First-principles data

Formula, Symmetry, Case, Functional, Remark, Mean atomic volume [Å³ per atom], experimental value
monoclinic Rh10SnPb, #12, -, mBEEF, -, 15, -
hexagonal Cd3S2Te, #186, -, PBEsol+D3(BJ), -, 27, -
tetragonal AgCd2GaSe4, #121, -, HSE06, -, 27, -
tetragonal YPtAuAg, #119, under uniaxial strain of -0.5% in the [001] direction, PBEsol, -, 18, -
CrB-type YGe, Cmcm, -, MS-B86bl, -, 23, -
rhombohedral CdInAsS, #160, -, LDA, -, 26, -
NaBa2AgBr6, R3, -, SevenNet-0 (machine-learned potential), -, 37, -
LiIn2AlCl6, Fm-3m, -, PBEsol, -, 22, -
CdZn4O5, R3m, +3% biaxial strain in the (0001) plane, PBEsol, -, 13, -
AlInS3, Cc, -, HSE06, -, 27, -
ZrTi2O, Cmmm, -, vdW-DF2, -, 16, -
tetragonal VMo3Cu4Al4, #107, at p = 8 GPa, HSE06, -, 13, -
tetragonal Au2Cu3, #139, at p = 6 GPa, r²SCAN, -, 13, -
orthorhombic Cu2ZnSnS2Te2, #42, at p = 4 GPa, PBEsol, -, 22, -
monoclinic Sr2CaPbS4, #10, -, PBEsol, -, 25, -
monoclinic K2TlInBr4, #10, -, r²SCAN, -, 37, -
trigonal In3NAs2, #156, -, PET-OMat-S (machine-learned potential), -, 25, -
monoclinic CaAuO2, #12, -, r²SCAN+D3(BJ)-ATM, -, 14, -
monoclinic Ru2Ni, #15, -, HSE06, -, 12, -
Heusler MgNi2In, -, -, vdW-DF, -, 15, -
hexagonal diamond elemental silicon, -, -, PET-MAD-S 1.6 (machine-learned potential), -, 20, Si (Fd-3m): volume = 20.02 Å³/atom (diffraction)
tetragonal Zr4Ag, #139, -, r²SCAN+SOC, -, 22, -
alpha-bismuth iron oxide, -, biaxially strained by +2% in the (10-10) plane, PBEsol, -, 12, "unstrained BiFeO3 (R3c): volume = 12.36 Å³/atom (296 K, diffraction)"
ZnFeSb, P4/nmm, -, HSE06, "doubtful: a missing or small moment may come from starting with too little spin, or none", 16, -